Computed values

| crystal | theory | 4f electron-addition energy relative to the Fermi level [eV] | mean lanthanide oxidation state in the Hubbard-I limit |
|---|---|---|---|
| Th3P4-type Sm₃S₄ | the Hubbard-I limit (on PBEsol, with multiplets scaled to measurement) | 2.39 | 2.7 |